Cl2KLiO8 (P-3), compare: mixture by DFT-PBE => PBE-optimized volume 15.03 Å3/atom, PBE formation energy -0.592 eV atom⁻¹
KNi2Se2 (I4/mmm), compare: mixture by DFT-PBE => PBE-optimized volume 20.70 Å3/atom, PBE formation energy -0.515 eV atom⁻¹, highest PBE-calculated magnetic moment on any atom 0.77 μ_B; vs experimental value: volume 20.49 Å³/atom (diffraction)
IrNiW (P21/m), compare: mixture by DFT-PBE => PBE-optimized volume 13.80 Å3/atom, PBE formation energy -0.224 eV atom⁻¹
Be2LiN2Na (Aea2), compare: mixture by DFT-PBE => PBE-optimized volume 11.24 Å3/atom, PBE formation energy -0.715 eV atom⁻¹
ClNTa (Pmmn), compare: mixture by DFT-PBE => PBE-optimized volume 20.35 Å3/atom, PBE formation energy -1.179 eV atom⁻¹
Os2Sc (Fd-3m), compare: structure by DFT-PBE => PBE-optimized volume 16.82 Å3/atom, PBE formation energy -0.307 eV atom⁻¹
ThTaN3 (R-3c), compare: elements by DFT-PBE => PBE-optimized volume 13.23 Å3/atom, PBE formation energy -1.415 eV atom⁻¹
cotunnite HfO2, compare: structure by DFT-PBE => PBE-optimized volume 10.17 Å3/atom, PBE formation energy -3.323 eV atom⁻¹; vs experimental value: HfO2 (P21/c): volume 11.53 Å³/atom (diffraction); HfO2 (phase not stated): formation enthalpy -271.5 kcal/mol (298 K)
Tb2NiSb4 (P-4m2), compare: elements by DFT-PBE (remark: 4f levels left out) => PBE-optimized volume 25.23 Å3/atom, PBE formation energy -0.751 eV atom⁻¹
Hf2Pd3 (P4/mmm), compare: mixture by DFT-PBE => PBE-optimized volume 18.44 Å3/atom, PBE formation energy -0.658 eV atom⁻¹
GeNbZr (I4/mmm), compare: elements by DFT-PBE => PBE-optimized volume 18.75 Å3/atom, PBE formation energy -0.705 eV atom⁻¹
AuRb (Pm-3m), compare: elements by DFT-PBE => PBE-optimized volume 36.91 Å3/atom, PBE formation energy -0.272 eV atom⁻¹; vs experimental value: volume 34.64 Å³/atom (diffraction)
LaNO3W (Cc), compare: mixture by DFT-PBE => PBE-optimized volume 14.63 Å3/atom, PBE formation energy -2.317 eV atom⁻¹